According to r2SCAN+U+rVV10, CoCr2Br6 [Pnn2] has a computed smallest direct band-gap energy Eg,dir of 0.67 eV.
According to r2SCAN+U, CrV5O10 [P-1, triclinic] has a computed smallest direct band-gap energy Eg,dir of 0.65 eV.
At the PBE level, Na2GaAlS4 [Pc] shows a computed smallest direct band-gap energy Eg,dir of 3.14 eV.
Experiment gives Bi2O2(TeO3) (Aem2) a band gap of 3.21 eV. Experiment gives Bi2O2(TeO3) (smirnite, Aem2) a density of 7.78 g/cm³ (specific gravity). At the r2SCANh level, Bi2O2(TeO3) [Cm, monoclinic] shows a computed smallest direct band-gap energy Eg,dir of 3.76 eV, a crystallographic density Dx of 7.98 g/cm^3 and a formation energy ΔEcp relative to the most competing phases of 71 meV atom⁻¹.
At the HSE06 level, Sr3CaSiI4 [C2/m, monoclinic] shows a computed smallest direct band-gap energy Eg,dir of 0.78 eV.
At the HSE06 level, Li4Ba3Sb4 [Immm, orthorhombic] shows a computed smallest direct band-gap energy Eg,dir of 0.31 eV.
At the HSE06 level, ZnMnSe2 [R3m, rhombohedral] shows a computed smallest direct band-gap energy Eg,dir of 2.42 eV.
As measured, AlTaO4 (alumotantite, Pbcn) has a density of 7.47 g/cm³. At the HSE06 level, AlTaO4 (aluminum tantalate) [I41md, tetragonal] shows a computed smallest direct band-gap energy Eg,dir of 4.35 eV, a crystallographic density Dx of 7.32 g/cm^3 and a formation energy ΔEcp relative to the most competing phases of 51 meV atom⁻¹.
At the r2SCAN level, β-zinc oxalate shows a computed smallest direct band-gap energy Eg,dir of 3.73 eV.
At the r2SCAN level, K2AgCeBr6 [Fm-3m] shows a computed smallest direct band-gap energy Eg,dir of 1.11 eV.
At the HSE06 level, NbOBrF2 [Cm, monoclinic] shows a computed smallest direct band-gap energy Eg,dir of 3.01 eV.
At the r2SCANh level, Pb2MgTeO6 [R-3, rhombohedral] shows a computed smallest direct band-gap energy Eg,dir of 4.38 eV, a crystallographic density Dx of 8.69 g/cm^3 and a formation energy ΔEcp relative to the most competing phases of 5 meV atom⁻¹.
At the r2SCAN+U level, CaPdF6 [R-3] shows a computed smallest direct band-gap energy Eg,dir of 2.70 eV.
According to HSE06+D3, Sr3PbI4F4 [P4mm, tetragonal] has a computed smallest direct band-gap energy Eg,dir of 3.46 eV, a crystallographic density Dx of 5.79 g/cm^3 and a formation energy ΔEcp relative to the most competing phases of 46 meV atom⁻¹.
According to HSE06, BaCaGe [Pnma, orthorhombic] has a computed smallest direct band-gap energy Eg,dir of 0.67 eV.
As measured, La2CuSbS5 (Ima2) has a band gap of 2.06 eV. At the HSE06 level, La2CuSbS5 [Ima2, orthorhombic] shows a computed smallest direct band-gap energy Eg,dir of 2.50 eV.
According to HSE06, YOBr [P4/nmm] has a computed smallest direct band-gap energy Eg,dir of 5.69 eV.
At the HSE06 level, AgInSiTe4 [I-4, tetragonal] shows a computed smallest direct band-gap energy Eg,dir of 2.09 eV.
According to PBE, LiSr2AlO4 [P21/m, monoclinic] has a computed smallest direct band-gap energy Eg,dir of 4.23 eV.
According to HSE06, Ag3TeI [R3, rhombohedral] has a computed smallest direct band-gap energy Eg,dir of 1.69 eV.
According to HSEsol, Tl2Cu2SnS4 [C222, orthorhombic] has a computed smallest direct band-gap energy Eg,dir of 1.17 eV and a crystallographic density Dx of 6.56 g/cm^3.
At the HSE06 level, ordered ZrBr2.5Cl0.5 [Amm2, orthorhombic] shows a computed smallest direct band-gap energy Eg,dir of 1.07 eV.
According to HSE06, Sc2Ti2O5Se2 [I4/mmm, tetragonal] has a computed smallest direct band-gap energy Eg,dir of 1.37 eV, a crystallographic density Dx of 4.05 g/cm^3 and a formation energy ΔEcp relative to the most competing phases of 72 meV atom⁻¹.
According to HSE06, ruarsite (RuAsS) [P21/c, monoclinic] has a computed smallest direct band-gap energy Eg,dir of 1.95 eV.
According to HSE06, B2O3 (boron oxide) [P3121, trigonal] has a computed smallest direct band-gap energy Eg,dir of 8.45 eV.
According to HSE06, Li3Zn2SbO6 [C2/m, monoclinic] has a computed smallest direct band-gap energy Eg,dir of 4.71 eV.
According to HSE06, CuMn2InTe4 [I-42m, tetragonal] has a computed smallest direct band-gap energy Eg,dir of 1.87 eV.
At the HSE06 level, Zn3FeTe4 [P-4m2, tetragonal] shows a computed smallest direct band-gap energy Eg,dir of 2.16 eV.
According to HSE06, CaHfF6 [P3, trigonal] has a computed smallest direct band-gap energy Eg,dir of 9.01 eV.
At the r2SCAN level, Pr3Si2O8Cl [C2/c] (remark: 4f levels left out) shows a computed smallest direct band-gap energy Eg,dir of 5.75 eV.
At the HSE06 level, Cs2AgBiI6 (cesium silver bismuth iodide) [Fm-3m, cubic] shows a computed smallest direct band-gap energy Eg,dir of 2.39 eV.
At the HSE06 level, NaP2N3F2 [R3, rhombohedral] shows a computed smallest direct band-gap energy Eg,dir of 6.00 eV and a crystallographic density Dx of 2.22 g/cm^3.